{"formula": "As1 Fe1 O6 Sr2", "sg": "I4/m", "case": "↑↓↑↓ spin stacking of (101) planes", "xc": "DFT-PBEsol", "D_calc [g/cc]": 5.858, "average distance from each atom to its closest neighbor [Å]": 2.027}
{"formula": "FeSi", "sg": "Pm-3m", "case": "-1% uniaxial strain along [001]", "xc": "PBEsol+DMFT", "max. long-lived d moment (PM state) [μB]": 0.100, "largest instantaneous d-shell magnetic moment [μB]": 1.549, "effective mass enhancement": 1.298}
{"formula": "Al1 Ga1 Rh2 Ti2", "sg": "P-6m2", "xc": "rev-vdW-DF2", "electronic DOS in a window of about ±0.2 eV centered on the Fermi energy [states/eV per atom]": 0.651}
{"formula": "Ga4 Mn8 Ta3 Ti1", "sg": "Pm-3m", "xc": "PET-OMat-S (machine-learned potential)", "formation energy per atom [eV atom⁻¹]": -0.25}
{"formula": "Li3LaAg4", "sg": "R-3m", "xc": "DFT-r2SCAN", "average volume per atom [Å³ per atom]": 19.6}
{"formula": "Hg2 S6 Sn1 Zn3", "sg": "P1", "xc": "DFT-PBEsol", "average volume per atom [Å³ per atom]": 22.9}
{"formula": "C28H16N2", "sg": "C2/c", "case": "pressurized to 4.5 GPa", "xc": "HSE06+D3(BJ)", "remark": "doubtful: the cell isn't fully relaxed", "average volume per atom [Å³ per atom]": 8.3, "expt.": "C28H16N2 (C2/c) at ambient pressure: volume 10.38 Å³/atom (190 K, diffraction)"}
{"formula": "As5 P3", "sg": "P1", "case": "P1 ordered phase, 42% dissimilar pairs", "xc": "vdW-DF-cx", "remark": "doubtful: it includes the strain energy of another functional's geometry", "formation energy per atom [eV atom⁻¹]": 0.06}
{"formula": "As2 Y3", "sg": "R-3m", "xc": "DFT-r2SCAN", "electronic DOS in a window of about ±0.2 eV centered on the Fermi energy [states/eV per atom]": 0.767, "Hill shear modulus [GPa]": 24.41, "Young's modulus (Voigt–Reuss–Hill average) [GPa]": 64.48, "c11 [GPa]": 114.2, "c12 [GPa]": 31.66, "c13 [GPa]": 33.33}
{"formula": "EuMg2Au2", "sg": "I4/mmm", "xc": "DFT-PBEsol", "electronic DOS in a window of about ±0.2 eV centered on the Fermi energy [states/eV per atom]": 1.133, "spin polarisation in the vicinity of the Fermi level [%]": 55.89, "maximum site-projected spin moment [μB]": 6.548}
{"formula": "Ba1 F2 Li2 S2 Sr1", "sg": "P4mm", "xc": "SevenNet-0 (machine-learned potential)", "formation energy per atom [eV atom⁻¹]": -2.47}
{"formula": "Mg3 Se7 Zn4", "sg": "R3m", "xc": "HLE16", "calculated energy band gap [eV]": 2.82}